DFT results

[r2SCAN meta-GGA] trigonal Fe₂Si₃ (P3̄m1), dilute As solute: E_sol(As) = 0.93 eV, solution energy of As at the solubility limit = 1.01 eV, As impurity relaxation volume Ω_rel = 2.6 Å3
[HSE06 hybrid DFT] tetragonal ZnHg₃Se₄ (I4̄2m): calculated direct band gap = 0.39 eV, calculated energy gap including spin-orbit interaction = 0.27 eV
[r2SCAN meta-GGA] ZrWSi (Pnma), (001) surface: surface energy σ = 2.62 J/m^2
[r²SCAN+rVV10] monoclinic CdAg₂SiTe₃Se (Cm): shear modulus G = 14 GPa, Young's modulus E = 38 GPa
[band alignment (HSE06, as a correction to r²SCAN+rVV10)] scheelite-type lutetium orthovanadate(001) slab (I4₁/a): HSE06 barrier height min(Φe, Φh) from TiO₂ (rutile) = 0.15 eV, hole barrier height from rutile TiO₂ (HSE06) = 0.15 eV, HSE06 electron injection barrier from rutile TiO₂ at the most stable facet = 0.64 eV
[HSE06 hybrid DFT] Mg2TiO4 (P4122) (remark: without LO-TO splitting): highest Γ-point phonon frequency = 743 cm^-1 [measured: Mg2TiO4 (alloy, Fd-3m): highest zone-centre phonon = 728 cm⁻¹ (Raman spectroscopy)]
[r2SCAN meta-GGA] orthorhombic Zr₄CO (Pnc2): magnetization M = 0.00 μB/atom
[r2SCAN meta-GGA] tetragonal Ga₈RuSc₂(001) slab (P4/mmm): surface energy σ = 1.30 J/m^2
[r2SCAN meta-GGA] orthorhombic Cd₃PdBa₃ (Imm2): formation energy = -0.42 eV per atom
[r2SCAN meta-GGA] Zr2NbB6 (P6/mmm): K0 = 260 GPa
[r2SCAN meta-GGA] tetragonal AlIr₅Sc₂B₂ (P4/mbm): magnetization M = 0.00 μB/atom
[r2SCAN meta-GGA] cubic PbPd₂₄Co₇ (Pm3̄m): formation energy = -0.02 eV per atom
[a hybrid's calculation of manganese's light (HSE06 ΔSCF on r²SCAN+U's structure, scaled to measurement)] tetragonal barium calcium tungstate (I4/m): Mn²⁺ emission energy = 2.053 eV
[r²SCAN+rVV10] orthorhombic MgLaCsTe₃ (Cmcm): V/N = 39.8 A^3/atom
[HSE06 hybrid DFT] Bi3AsTe6 (R3m): calculated band gap = 0.77 eV
[r2SCAN meta-GGA] cubic ZnAu₂Hf(331) slab (Fm3̄m): E_vac − EF = 4.51 eV